First-principles data

We ran HSE06 on the (100) surface of Sc5NO5 (C2/m) (14.0 Å film) and found that its theoretical band gap is 0.00 eV.
We ran r2SCAN on a (10-10)-oriented surface of Cd₅ZnSe₆ (P31m) (6.4 Å thick film) and found that its theoretical band gap is 2.14 eV.
We ran HSE06 on BaZrAs₂O₈ (C2/m) and found that its theoretical band gap is 5.75 eV.
We ran r2SCAN+SOC on LaAl (Cmcm) and found that its theoretical band gap is 0.00 eV. When it is measured, the band gap is 0 eV (a metal, no gap).
We ran r2SCAN on a (110)-oriented surface of GaSn₂Bi (I-42d) (4.5 Å thick film) and found that its theoretical band gap is 0.00 eV.
When a (010)-oriented surface of HfPdSi₂ (Pmc2₁) (20.9 Å thick film) is calculated with HSE06, the theoretical band gap is 0.00 eV.
We ran PBEsol on Co₃NiIn₁₂ (Amm2) and found that its theoretical band gap is 0.00 eV.
We ran HSE06 on RbCl2 (P-1) and found that its theoretical band gap is 3.76 eV.
When a (110)-oriented surface of ZrAuGa (Pnma) (6.9 Å thick film) is calculated with HSE06, the theoretical band gap is 0.00 eV.
When a (100)-oriented surface of YRhAu₂ (I-4m2) (10.4 Å thick film) is calculated with r2SCAN, the theoretical band gap is 0.00 eV.
We ran HSE06 on a (101)-oriented surface of Nb₄Sn₃ (I4/mmm) (7.0 Å thick film) and found that its theoretical band gap is 0.00 eV.
We ran HSEsol on MoRu₃Al₂ (P4/mmm) and found that its theoretical band gap is 0.00 eV.
When a (100)-oriented surface of CoPtCu (I4mm) (5.3 Å thick film) is calculated with HSE06, the theoretical band gap is 0.00 eV.
We ran PBEsol+SOC on FePdNi (I4mm) and found that its theoretical band gap is 0.00 eV.
We ran vdW-DF-C09 on a (001)-oriented surface of Mo₃Zn₂N (P4₁32) (6.7 Å thick film) and found that its theoretical band gap is 0.00 eV.
When ScO (R-3m) is calculated with sX-LDA, the theoretical band gap is 0.00 eV.